In the lab, ZnSe2O5 (Pbcn) shows a formation enthalpy of -888.3 kJ/mol, or -1.151 eV/atom (298 K, approximate, derived from dissolution enthalpy, acid solution calorimetry).
Task: estimate the MACE-MPA-0 (machine-learned potential) result for ZnSe2O5 (space group Pbcn).
Answer: formation energy per atom -1.10 eV/atom

Q: What does PBE give for Al6As2PSb3 (space group P31m, trigonal)?
A: The formation energy per atom is -0.31 eV/atom.

Experimentally, TaS2 (P63/mmc) has a formation enthalpy of -354 kJ/mol (powder, Kubaschewski's thermochemical tables).
Task: estimate the PBE+D3(BJ) result for 2H-TaS2.
Answer: formation energy per atom -1.17 eV/atom

Q: What does revPBE+D3(BJ) give for a free-standing 2D crystal of 6R-PbI2 (layer number N = 1)?
A: The formation energy per atom is -0.87 eV/atom.

Task: estimate the PET-OMAD-S (machine-learned potential) result for Cu2SeS3 (space group Pm).
Answer: formation energy per atom -0.16 eV/atom

Task: estimate the LDA result for Na3BSe3 (space group C2/c).
Answer: formation energy per atom -0.77 eV/atom

Q: What does PBE give for Rb2KAuO (space group P4/mmm, tetragonal)?
A: The formation energy per atom is -0.68 eV/atom.

Q: What does PBE give for TiW2NiGe8 (space group Pm)?
A: The formation energy per atom is -0.05 eV/atom.